PET-OMat-S (machine-learned potential) run on ordered Si1.5Sn0.5C (space group I-4m2), at 5 GPa finished: average volume per atom = 15 Å³ per atom
DFT-PBEsol run on BiOBr (space group Pnma), biaxially strained by +0.75% in the (001) plane finished: average volume per atom = 22 Å³ per atom [lab value: unstrained BiOBr (P4/nmm): volume 20.64 Å³/atom (diffraction)]
MACE-MPA-0 (machine-learned potential) run on ordered LiCl0.75Br0.25 (space group C2/m), biaxially strained by +3% in the (001) plane finished: average volume per atom = 19 Å³ per atom
DFT-r2SCAN run on Mg4GeSiO8 (space group P3m1), ε_[0001] = +1.6%, uniaxial finished: average volume per atom = 11 Å³ per atom
DFT-PBEsol run on MgCdHgSe3 (space group P3m1) finished: average volume per atom = 28 Å³ per atom
r2SCAN+D4 run on 6H-SiC (space group P63mc) finished: average volume per atom = 10 Å³ per atom [lab value: volume 10.36 Å³/atom (6-layer polytype, diffraction)]
PBE+D3 run on ordered Ga0.5Al0.5As (space group P3m1) finished: average volume per atom = 23 Å³ per atom
MACE-MPA-0 (machine-learned potential) run on rock-salt LiI finished: average volume per atom = 28 Å³ per atom [lab value: volume 27.00 Å³/atom (diffraction)]